First-principles data

NaO [P42/mnm]; GGA-PBEsol; volume per atom: 15.1 Å³ per atom [observed: NaO (P-62m): volume 12.40 Å³/atom (diffraction)]
CsCuCdSe2 [Cmme]; r²SCAN; volume per atom: 30.0 Å³ per atom